Calculated properties

| compound | symmetry | case | method | result | expt. |
|---|---|---|---|---|---|
| hexagonal C40 titanium disilicide | - | uniaxially strained by +0.5% along [1-100] | r2SCAN | lattice constant a 4.722 Å; lattice constant c 6.559 Å; mass density 4.104 g/cm3; average nearest-neighbor distance ⟨d_NN⟩ 2.564 Å; shortest Ti–neighbor distance in the first coordination shell 2.585 Å; maximum first-shell Ti–neighbour separation r_max 2.773 Å | TiSi2 (P6422): a = 4.69, c = 6.49 Å (film, Bragg-Brentano X-ray diffraction); unstrained TiSi2 (orthorhombic, Fddd): density = 4.02 g/cm³ (293 K) |
| Ti2GaC | R3m | +2% uniaxial strain along [1-100] | HSE06 | computed bandgap 0.0 eV | - |
| Rb2NbBr2I4 | I4/mmm | - | PBEsol | DOS within ~0.2 eV of E_F 0.928 states/eV per atom | - |
| lithium scandate | R-3m | - | r2SCAN | average electron effective mass 0.60 mₑ | - |